DFT results

V$_2$Nb$_2$TiO$_6$ [Cmcm, orthorhombic], (001) slab; r2SCAN+U; surface energy σ 1.80 J m-2
CaB$_2$O$_4$ [P6$_3$, hexagonal]; HSE; computed bandgap energy 7.83 eV
ScGdO$_3$ [R3c, rhombohedral], temperature: 300; Boltzmann equation in PET-OMat, on a structure that the potential relaxed and DFT didn't; mean LTC at 300 K (phonon Boltzmann equation, machine-learned force field) 7.49 W/m-K; κ$_L$ along the highest-κ$_L$ direction (BTE, MLIP, 300 K) 7.66 W/m-K; lowest directional lattice thermal conductivity at 300 K from the Boltzmann transport equation with a machine-learning interatomic potential 7.16 W/m-K; MLIP-based Boltzmann-transport lattice thermal conductivity anisotropy (highest/lowest direction) at 300 K 1.07; average isotopically pure lattice thermal conductivity at 300 K (BTE, machine-learning potential) 7.54 W/m-K; average phonon linewidth-to-frequency ratio at 300 K from the Boltzmann transport equation with a machine-learned interatomic potential 2.34 %; vs expt.: ScGdO3 (Pnma): thermal conductivity = 3.5 W/(m K) (350 K, 3-omega)
AlCsSb$_4$ [Pnma, orthorhombic], temperature: 600, bands: hse06, carriers: electrons, doping: 19; AMSET without the carriers' screening of phonons (r2SCAN's bands fitted to HSE06's, with spin-orbit coupling); relative contribution of polar optical phonons to electron scattering in the pure crystal at 600 K 82 %; 1/τ$_{POP}$ (electrons, pure crystal, 600 K) 35.9 per ps; AMSET n-type conductivity at 600 K for n = 10¹⁹ cm⁻³ 197 S/cm; AMSET thermopower at n = 10¹⁹ cm⁻³ and T = 600 K -254 μV/K